First-principles data

Q: What does evGW0 give for Al2SnO5 (Cmcm)?
A: The calculated band gap is 6.49 eV.

Q: What does HSE06 hybrid DFT give for YSc3O6 (Ia-3)?
A: The calculated band gap is 5.42 eV.

Task: estimate the HSE06 hybrid DFT result for LaBiO2I2 (P4mm).
Answer: calculated band gap 2.39 eV

Task: estimate the r²SCANh result for V3AsN (Cmcm).
Answer: calculated band gap 0.00 eV
Experimentally, V3AsN (Cmcm) has a band gap of 0 eV (filled Re3B type, a metal, no gap).

Q: What does r2SCAN meta-GGA give for Rb8Ta6O19 (I4/m)?
A: The calculated band gap is 4.18 eV.

Task: estimate the HSE06 hybrid DFT result for lanthanum titanium oxynitride (I2_12_12_1).
Answer: calculated band gap 2.32 eV

Task: estimate the r2SCAN meta-GGA result for KPbIO6 (P312).
Answer: calculated band gap 2.07 eV

Q: What does r2SCAN meta-GGA give for TlTi3N2 (P63/mmc)?
A: The calculated band gap is 0.00 eV.

Task: estimate the HSE06 hybrid DFT result for ZnGa2GeN4 (I-42m).
Answer: calculated band gap 2.99 eV
As measured, ZnGa2GeN4 (alloy, P63mc) has a band gap of 3.02 eV.

Q: What does HSE06 hybrid DFT give for Ba4Sb4S11 (Pnnm)?
A: The calculated band gap is 2.11 eV.

Task: estimate the HSE06 hybrid DFT result for He2Ba2CuScO4 (P4/mmm).
Answer: calculated band gap 3.59 eV

Task: estimate the G0W0 with spin-orbit coupling result for tetradymite-type Bi2TeSe2.
Answer: calculated band gap 0.23 eV
Experimentally, Bi2TeSe2 (alloy, R-3m) has a band gap of 0.25 eV (ARPES at 10-80 K).

Task: estimate the DFT (PBEsol) result for ZnGaAsS (R3m).
Answer: calculated band gap 0.89 eV

Q: What does DD-r²SCANH give for ammonia borane (Cmc2_1)?
A: The calculated band gap is 9.69 eV.

Task: estimate the HSE06 hybrid DFT result for Ca2ScGaO5 (Ima2).
Answer: calculated band gap 4.51 eV

Task: estimate the HSE06 hybrid DFT result for beta-magnesium arsenide.
Answer: calculated band gap 1.54 eV
As measured, Mg3As2 (cubic, Ia-3) has a band gap of 2.6 eV.